ordered Sn0.5Ge0.5Se2 (P21/c, monoclinic); LDA; theoretical band gap: 0.00 eV
NaGe3 (Pm-3m); PBEsol; theoretical band gap: 0.00 eV
Ge3 Si5 W1 Zr3 (P2, monoclinic), shear strain of +2.25% between the [010] and [100] directions; PBE; theoretical band gap: 0.00 eV
ordered Mg0.5Zn0.5Te (R3m, rhombohedral), pressurized to 1 GPa; HSE06@PBE; theoretical band gap: 2.28 eV
Cd1 O3 Si1 (Cm, monoclinic); B3LYP; theoretical band gap: 1.55 eV; vs experimental value: Cd1 O3 Si1 (P21/c): band gap = 5.1 eV (powder, 10 K, synchrotron UV-VUV luminescence excitation edge)
Mo1 Nb1 Se8 W2 (P-6m2, hexagonal), under biaxial strain of -4.5% in the (0001) plane, other dimensions fixed; PBE; theoretical band gap: 0.00 eV
GaAl2As3 (P3m1); MS2; theoretical band gap: 1.57 eV
tetragonal rutile SnO2, +2% [100] uniaxial strain, lateral dimensions fixed; HSE06@PBE; theoretical band gap: 2.52 eV; vs experimental value: unstrained SnO2 (P42/mnm): band gap = 3.6 eV (bulk)
K4AgAuBi2 (C2/m), -0.5% biaxial strain in the (100) plane; HSE06@PBE; theoretical band gap: 1.45 eV
Ge1 O6 Si2 (C222, orthorhombic), under biaxial strain of -2.25% in the (001) plane, other dimensions fixed; HSE06; theoretical band gap: 6.72 eV
ordered Na0.5Li0.5NbO3 (R3, rhombohedral), pressurized to 8 GPa; vdW-DF-C09; theoretical band gap: 3.06 eV
Hf2Ti5IrSi8 (Pm), +2.4% biaxial strain in the (010) plane; LDA; theoretical band gap: 0.00 eV
Al2 Ga1 N4 Y1 (P-42m, tetragonal); LAK; theoretical band gap: 2.70 eV
O6 Pb2 Sn1 Ti1 (P4/mmm, tetragonal); PBE0; theoretical band gap: 3.80 eV
Ge1 Hf1 O8 Ti1 Zr1 (I-4, tetragonal), +1.5% axial strain in the [001] direction; PBEsol+U; theoretical band gap: 3.63 eV
ordered Mg0.625Hg0.375 (P63/mcm, hexagonal); revTPSS; theoretical band gap: 0.00 eV; vs experimental value: band gap = 0 eV (hP16 (Mn5Si3 type), a metal, no gap)